formula & space group & case & theory & remark & result & experiment \\
\hline
Pt7Au & Fm-3m & - & N12 & - & shear modulus (Hill average) 58.49 GPa; Young's modulus (Hill average) 162.7 GPa; elastic constant C11 296.8 GPa; elastic constant C12 223.7 GPa; elastic constant C44 80.10 GPa; Poisson's ratio (Hill average) 0.391 & - \\
GaAlO3 & P2_1/m & - & HSE06 & without LO-TO splitting & highest zone-center phonon frequency 839 cm⁻¹ & - \\
GaAsS3Se & P1 & - & HSE06 & - & calculated band gap 2.5 eV & - \\
CaSnO3 & R-3 & -2% uniaxial strain along [11-20] & HSE06 & - & calculated band gap 4.9 eV & unstrained CaSnO3 (R-3): band gap 4.4 eV (powder, optical absorption) \\
TiTaNbRu3 & P3m1 & - & r2SCAN & - & resistivity times mean free path, ρλ (along c) 7.645 10⁻¹⁶ Ω m² & - \\
PbGe8Si3 & P3m1 & - & HSE06 & - & lowest optical phonon at the zone centre (negative if imaginary) 35.23 cm⁻¹ & - \\
HfZrCTe & P-6m2 & - & PET-OMAD-S (machine-learned potential) & - & formation energy -1.0 eV per atom & - \\
ordered Rb2Se0.5Te0.5 & R-3m & - & PBEsol & doubtful & hole mass (harmonic mean over directions) 2.343 m_e & - \\
BaTaNO2 & P4mm & - & mBJ & - & calculated band gap 2.5 eV & BaTaNO2 (cubic perovskite, Pm-3m): band gap 1.8 eV (powder, diffuse reflectance) \\
Cu2CoSiSe2Te2 & C2 & - & r2SCAN & not the ground state & formation energy -0.2 eV per atom & - \\
B4As3P & P-43m & - & PBEsol & - & volume 13 Å³ per atom & - \\
Ba2InAsO6 & Fm-3m & - & r2SCAN & - & volume 13 Å³ per atom & - \\
ScAgGa & Amm2 & - & rVV10 & - & calculated band gap 0.0 eV & - \\
Sc2GaN3 & P-3m1 & - & LDA & - & hole mass (harmonic mean over directions) 0.641 m_e & - \\
NiO2F2 & P-1 & +2.4% uniaxial strain along [010] & rVV10 & - & energy relative to the unstrained cell 1.444 meV/atom; uniaxial stress, positive in tension 1.701 GPa & - \\
TePI & P3m1 & - & rVV10 & without LO-TO splitting & highest zone-center phonon frequency 283 cm⁻¹ & - \\
cadmium sulfide (CdS) & P4_2/mnm & - & HSE06 & - & calculated band gap 2.3 eV & CdS (phase not stated): band gap 2.4 eV (bulk macrocrystals) \\
YFeOSe2 & C2/m & - & r2SCAN & - & density of states within about 0.4 eV of the Fermi level 0.353 states/eV per atom; spin polarisation near the Fermi level -21.69 %; largest spin moment on one atom 3.408 μB & - \\
Pt2CuAl & P4/mmm & - & optPBE-vdW & without LO-TO splitting & highest zone-center phonon frequency 234 cm⁻¹ & - \\
Rb3TeO3F3 & R3 & - & PBEsol & - & calculated smallest direct gap 2.719 eV & - \\
Ba2Sc2O5 & P4/mmm & on the lattice of Ba2In2O5 & optB88-vdW & - & calculated band gap 1.6 eV & - \\
Cs2MgICl3 & Immm & - & PET-OMAD-S (machine-learned potential) & - & formation energy -1.8 eV per atom & - \\
ZrAuAl & F-43m & - & PET-MAD-S 1.6 (machine-learned potential) & - & longitudinal speed of sound in a polycrystal 4.583 km/s; transverse speed of sound in a polycrystal 2.119 km/s; elastic Debye temperature 258.4 K & - \\
Li2O & Pnma & -0.8% uniaxial strain along [100] & rigid-ion Morse (force field) & - & volume 8 Å³ per atom & unstrained Li2O (Fm-3m): volume 8.19 Å³/atom (diffraction) \\
YZrIn4 & F-43m & - & PBEsol & - & density of states within about 0.2 eV of the Fermi level 0.514 states/eV per atom; shear modulus (Hill average) 46.75 GPa; Young's modulus (Hill average) 117.6 GPa; elastic constant C11 143.9 GPa; elastic constant C12 49.36 GPa; elastic constant C44 46.40 GPa & - \\
iron(II) oxide (FeO) & Cmcm & - & r2SCAN & doubtful: the cell's symmetry or starting geometry may have kept it from a lower structure & highest zone-centre vibration of the computed cell 501.8 cm⁻¹ & - \\
ScBr2I & C2/m & at 2 GPa & PET-OMat-S+D3(BJ) (machine-learned potential) & without LO-TO splitting & highest zone-center phonon frequency 275 cm⁻¹ & - \\
Ba2GeSe4 & Ama2 & -2.4% biaxial strain in the (001) plane, other dimensions held & PET-OMAD-S (machine-learned potential) & - & energy relative to the unstrained cell 6.503 meV/atom; mean in-plane stress, positive in tension -1.466 GPa & - \\
strontium gallate (SrGa2O4) & P2_1 & on the lattice of SrAl2O4 & r2SCAN & - & static dielectric constant 9 & unstrained SrGa2O4 (P21/c): static permittivity 9.2 (ceramic, microwave frequency, sintered at 1275 C) \\
HfMo5Ge2 & P-4m2 & - & MACE-MPA-0 (machine-learned potential) & - & shear modulus (Hill average) 98.61 GPa; Young's modulus (Hill average) 261.5 GPa; elastic constant C11 450.7 GPa; elastic constant C12 173.7 GPa; elastic constant C13 156.3 GPa; elastic constant C33 389.6 GPa & - \\
In2Ga5P3Bi4 & R3m & - & r²SCAN+D4+SOC & - & density of states within about 0.4 eV of the Fermi level 0.076 states/eV per atom & - \\
ordered Ca0.25Ba0.75 & Fm-3m & - & PET-OMAD-S (machine-learned potential) & - & bulk modulus 10 GPa & - \\